First-principles data

rev-vdW-DF2 run on cubic SnH4 (tin(IV) hydride) (space group I-43m) finished: cell volume per atom = 17.2 Å^3/atom
GGA-PBEsol run on tetragonal Li2MgSiO4 (lithium magnesium orthosilicate) (space group I-42m) finished: cell volume per atom = 10.1 Å^3/atom; vs experimental value: Li2MgSiO4 (P21/c): volume = 10.51 Å³/atom (diffraction)
r2SCAN+rVV10 run on PaBiSb (space group P4/nmm) finished: cell volume per atom = 28.1 Å^3/atom
r2SCAN+rVV10 run on monoclinic CuGaI4 (space group Pc) finished: cell volume per atom = 35.3 Å^3/atom; vs experimental value: CuGaI4 (I-4): volume = 35.91 Å³/atom (diffraction)
r2SCAN+U run on monoclinic LaMn3Cr4O12 (space group C2/c) finished: cell volume per atom = 11.2 Å^3/atom
r2SCAN+rVV10 run on RbCo2O3(TeO3) (space group R3) finished: cell volume per atom = 15.0 Å^3/atom
r2SCAN+D4 run on monoclinic AsI3 (arsenous iodide) (space group C2/c) finished: cell volume per atom = 39.9 Å^3/atom; vs experimental value: AsI3 (R-3): volume = 40.19 Å³/atom (diffraction)
PBE+U run on CoMnF6 (space group C2) finished: cell volume per atom = 13.4 Å^3/atom
r2SCAN+rVV10 run on trigonal La2CCl2 (space group P-3m1) finished: cell volume per atom = 26.0 Å^3/atom
r2SCAN+rVV10 run on orthorhombic Li3AuS2 (space group Ibam) finished: cell volume per atom = 16.8 Å^3/atom; vs experimental value: volume = 17.04 Å³/atom (153 K, diffraction)
r²SCAN run on tetragonal RbTiCuAs2 (space group I-4m2) finished: cell volume per atom = 24.1 Å^3/atom
r²SCAN run on tetragonal CuO (copper monoxide) (space group P4/mbm) finished: cell volume per atom = 10.2 Å^3/atom; vs experimental value: CuO (C2/c): volume = 10.13 Å³/atom (diffraction)
HSE run on trigonal BaGaPbH (space group P3m1) finished: cell volume per atom = 25.2 Å^3/atom
HSE06+D3 run on orthorhombic LuYO2I2 (space group Pmma) finished: cell volume per atom = 22.0 Å^3/atom
r²SCAN run on Bi2ZnSe4 (space group Fd-3m) finished: cell volume per atom = 28.4 Å^3/atom
r2SCAN+U run on monoclinic Ca3Ta2Mo2O12 (space group Pm) finished: cell volume per atom = 12.5 Å^3/atom
r²SCAN run on cubic NaScSe2 (space group Fd-3m) finished: cell volume per atom = 22.7 Å^3/atom
GGA-PBE run on tetragonal W3B2 (space group P4/mbm) finished: cell volume per atom = 11.6 Å^3/atom
HSEsol run on hexagonal CsCaBi (space group P6_3/mmc) finished: cell volume per atom = 46.3 Å^3/atom
r²SCAN run on monoclinic Li2MnF5 (space group C2/c) finished: cell volume per atom = 10.5 Å^3/atom; vs experimental value: volume = 10.62 Å³/atom (diffraction)
r²SCAN run on Re2Os2IrAl5 (space group P4mm) finished: cell volume per atom = 13.8 Å^3/atom
HSEsol run on cubic Ra2SbBr (space group Fm-3m) finished: cell volume per atom = 37.5 Å^3/atom
r²SCAN run on triclinic MgBe2H6 (space group P-1) finished: cell volume per atom = 9.0 Å^3/atom
r2SCAN+rVV10 run on hexagonal AgBiTe2 (silver bismuth ditelluride) (space group P6_3mc) finished: cell volume per atom = 32.4 Å^3/atom; vs experimental value: AgBiTe2 (P-3m1): volume = 29.89 Å³/atom (diffraction)